First-principles data

[r²SCAN] HfBeSi (P63/mmc): compression modulus = 153 GPa
[GGA-PBEsol] Cr6CN3 (R3, #146): compression modulus = 325 GPa
[r2SCAN+rVV10] CaV2O6 (Cmce, #64): compression modulus = 35 GPa; vs lab value: CaV2O6 (C2/m): bulk modulus = 49.1 GPa (powder, high-pressure synchrotron X-ray diffraction)
[r²SCAN] CdPo (F-43m, #216): compression modulus = 35 GPa
[r2SCAN+rVV10] ordered Hg0.5Cd0.5Se (Pna21, #33): compression modulus = 53 GPa
[r2SCAN+U] CsCuMgF6 (Cm): compression modulus = 60 GPa
[r2SCAN+rVV10] Y2Rh3AuZn2 (P4/mmm, #123): compression modulus = 134 GPa
[r²SCAN] B2 MnNi (Pm-3m, #221): compression modulus = 150 GPa
[r2SCAN+rVV10] Cs3RbPb2Sn2 (C2): compression modulus = 12 GPa
[GGA-PBEsol] V12Cu3Ga4AlN4 (R3, #146): compression modulus = 224 GPa
[r²SCAN] FeCuSb (R3m, #160): compression modulus = 97 GPa
[r²SCAN] LiYF4 (I41/a, #88): compression modulus = 87 GPa; vs lab value: bulk modulus = 81 GPa
[r²SCAN] Mo3C2 (R-3c, #167): compression modulus = 312 GPa
[r²SCAN] Al2ZrO5 (C2/c, #15): compression modulus = 212 GPa
[r²SCAN] Sc5Co2Pd4Sn2Sb3 (I-4m2, #119): compression modulus = 108 GPa
[r2SCAN+rVV10] Be4P2Te (I-4m2, #119): compression modulus = 84 GPa
[r2SCAN+rVV10] FrNdCdPo2Te (Cmcm): compression modulus = 21 GPa
[r2SCAN+rVV10] Cu3HgS8 (C2/m): compression modulus = 82 GPa
[r²SCAN] Mn4CoSiB2 (I4/mcm): compression modulus = 154 GPa
[r2SCAN+U] Fe16Ti7O32 (P-4): compression modulus = 146 GPa
[r²SCAN] NbWO4 (I41md, #109): compression modulus = 281 GPa
[r²SCAN] Ni2Pd3Cu (C2/m, #12): compression modulus = 173 GPa
[r2SCAN+U] ScTiOsO6 (P321): compression modulus = 200 GPa
[r²SCAN] PdAs2 (Pa-3): compression modulus = 122 GPa